DFT results

LDA (VWN) run on MnIr2 in Cmmm, +2.4% uniaxial strain along [010] finished: net magnetic moment = 0.79 μB/atom
PET-OMat-S (machine-learned potential) run on Ta5Nb3Au2 in Amm2 finished: formation energy = -0.06 eV/atom
HISS run on In3Ga2Al2As7 in I-4m2 finished: lowest optical phonon at the zone centre (negative if imaginary) = 44.26 cm⁻¹
HSE06 run on Ta3AlC2 MAX phase, +1% uniaxial strain along [1-100] finished: volume = 13.2 Å³/atom; vs experimental value: unstrained Ta3AlC2 (P63/mmc): volume 13.32 Å³/atom (293 K, diffraction)
rVV10 run on VSn2I6 in C2/m finished: hole mass (harmonic mean over directions) = 0.930 m_e, shear modulus (Hill average) = 7.40 GPa, Young's modulus (Hill average) = 19.50 GPa, largest spin moment on one atom = 2.752 μB, Poisson's ratio (Hill average) = 0.318
GGA-PBEsol run on Cs2OsO2F4 in C2/m (remark: doubtful) finished: mean electron effective mass = 3.77 m_e
LDA run on SrGa4O7 in C2/c (remark: doubtful: it includes the strain energy of another functional's geometry) finished: formation energy = -2.37 eV/atom
HSE06 run on Hf2Sn in I4/mmm finished: lowest optical phonon at the zone centre (negative if imaginary) = 144.1 cm⁻¹
GW (G0W0@PBEsol) run on TaIrSn in F-43m finished: computed smallest direct gap = 2.131 eV; vs experimental value: smallest direct gap 2.4 eV (powder, diffuse reflectance)
GGA-PBEsol run on Na3Sr3Zn3BiAs2 in Imm2 (remark: doubtful: the gap is so narrow that the bands may be inverted) finished: mean electron effective mass = 0.23 m_e
MACE-MPA-0 (machine-learned potential) run on Sr4AlGa3O10 in Fmm2 finished: volume = 13.8 Å³/atom
GGA-PBEsol run on K2MgH3F in Immm, +2% biaxial strain in the (001) plane finished: volume = 15.8 Å³/atom
M11 run on Sc2GaN3 in I4/mmm, at 9 GPa finished: computed smallest direct gap = 6.966 eV
HSE06 run on MgZr3C in Pm-3m finished: Poisson's ratio (Hill average) = 0.202, longitudinal speed of sound in a polycrystal = 6.946 km/s, transverse speed of sound in a polycrystal = 4.245 km/s, elastic Debye temperature = 521.2 K
r²SCAN run on CuHg2AlSe3S in Cm (remark: doubtful: the gap is so narrow that the bands may be inverted) finished: mean electron effective mass = 0.06 m_e
r²SCAN run on HfAg2 in P6/mmm finished: density = 11.91 g/cm³, mean distance to the nearest neighbour = 2.766 Å, lattice constant a = 4.728 Å, lattice constant c = 2.839 Å, mean distance from the Ag site to its 3 nearest neighbours = 2.730 Å
GGA-PBEsol run on PrSeF in P4/nmm finished: bulk modulus = 88 GPa
r²SCAN run on AgMgAsS4 in I-4 finished: lowest optical phonon at the zone centre (negative if imaginary) = 59.79 cm⁻¹, mean electronic relative permittivity = 5.884, long-wavelength refractive index (mean over directions) = 2.426, birefringence (extraordinary less ordinary index) = -0.107
r²SCAN run on AlWN3 in Ama2 finished: hole mass (harmonic mean over directions) = 1.658 m_e
r²SCAN run on TiIr5P in P4/mmm (remark: without LO-TO splitting) finished: highest zone-center phonon frequency = 360 cm-1
HSE06+D3(BJ) run on CuC2NH2Br in P-1, +1.2% biaxial strain in the (010) plane finished: lowest optical phonon at the zone centre (negative if imaginary) = 46.63 cm⁻¹
WC run on WCoRu in Imm2 finished: net magnetic moment = 0.42 μB/atom
r²SCAN run on Pt2GeSi in Pmn21 finished: formation energy = -0.58 eV/atom
GGA-PBEsol run on LaRu2GeAs in I4mm finished: density of states within about 0.2 eV of the Fermi level = 0.456 states/eV per atom, shear modulus (Hill average) = 76.22 GPa, Young's modulus (Hill average) = 192.7 GPa, elastic constant C11 = 248.1 GPa, elastic constant C12 = 110.0 GPa, elastic constant C13 = 86.15 GPa
GGA-PBEsol run on MgCdSn2O6 in R3 finished: mean electron effective mass = 0.22 m_e
revTPSS run on Mo in Im-3m, +1.6% biaxial strain in the (111) plane, other dimensions held finished: resistivity times mean free path, ρλ (in the basal plane) = 6.307 10⁻¹⁶ Ω m², resistivity times mean free path, ρλ (along c) = 6.369 10⁻¹⁶ Ω m², energy relative to the unstrained cell = 15.53 meV/atom, mean in-plane stress, positive in tension = 9.557 GPa
HSEsol run on BaLa2Hg3 in P4/mmm, on the lattice of CaLa2Hg3 finished: computed band gap = 0.00 eV
PET-MAD-S 1.6+D3(BJ) (machine-learned potential) run on Au3NbTe4 in P-43m finished: volume = 29.5 Å³/atom
GGA-PBEsol run on Ca3SeC3 in P-6m2, +2% biaxial strain in the (0001) plane finished: computed band gap = 1.12 eV
PET-OMAD-S (machine-learned potential) run on CuHg2AlSe2S2 in Fmm2 finished: bulk modulus = 64 GPa
r2SCAN+D3(BJ) run on Ti2Al in Cmcm finished: formation energy = -0.34 eV/atom
r²SCAN run on In2Al3P5 in I-4m2, at 2 GPa (remark: without LO-TO splitting) finished: highest zone-center phonon frequency = 462 cm-1